Calculated properties

* Hf₂CrMn [Fm3̄m], [111] axis strained uniaxially by -1%: PBEsol electronic density of states near the Fermi level (within about 0.2 eV) 1.123 states/eV per atom, average Fermi velocity 3.400 10⁵ m/s, spin polarisation in the vicinity of the Fermi level -68.56 %, largest atomic spin magnetic moment 1.697 μB, elastic strain energy 0.843 meV/atom, uniaxial tensile stress (negative in compression) -1.591 GPa
* Cu3AgGa2Al2Te8 [C2], -0.8% biaxial strain in the (001) plane: HSE06 theoretical minimum direct band gap 0.974 eV, elastic strain energy 0.617 meV/atom, avg. in-plane stress (+ = tension) -0.791 GPa
* ordered AlP₀.₂Sb₀.₈ [R3m]: LDA (remark: doubtful: the gap is so narrow that the bands may be inverted) effective mass of electrons 0.14 m_e
* C₃H₆N₈ [P1̄], at 1 GPa: rVV10 average volume per atom 8.1 Å³ per atom [measured: C3H6N8 (P-1) at ambient pressure: volume 8.57 Å³/atom (150 K, diffraction)]
* Ba₂FePbF₆ [P4/mmm], in the Ba₂FePbO₆ lattice: PBEsol electronic density of states near the Fermi level (within about 0.2 eV) 0.614 states/eV per atom, spin polarisation in the vicinity of the Fermi level -66.75 %, largest atomic spin magnetic moment 2.786 μB
* CoNiCu₃ [Imm2], strained +5.4% in shear between [001] and [010]: PBEsol electronic density of states near the Fermi level (within about 0.2 eV) 0.987 states/eV per atom, spin polarisation in the vicinity of the Fermi level -60.95 %, largest atomic spin magnetic moment 1.559 μB, elastic strain energy 10.74 meV/atom, σ_shear 5.789 GPa
* FeSbP [Pmn2₁]: PBEsol enthalpy of formation -0.30 eV atom⁻¹
* MgPb2SnTe3S [Pm]: LDA theoretical energy band gap 0.51 eV